Simulation summary

Formula & Space group & System & Functional & Result & lab value \\
\hline
CoAgSn2 & Pmn21 & (010) surface, 13.8 Å film & r2SCAN meta-GGA & workfunction 4.57 eV & - \\
Al1 B1 K2 O6 Zr1 & #160 & - & DFT (PBE) & incompressibility 59 GPa & - \\
SrAgAs & P63/mmc & (11-20) surface, 6.7 Å film & revPBE+D3(BJ) & workfunction 3.91 eV & - \\
zinc-blende ZnS & F-43m & (110) surface, 11.4 Å film & DFT (PBEsol) & conduction band minimum below the vacuum level 3.70 eV & electron affinity = 3.8 eV ((110) face, photoemission ionisation energy minus band gap) \\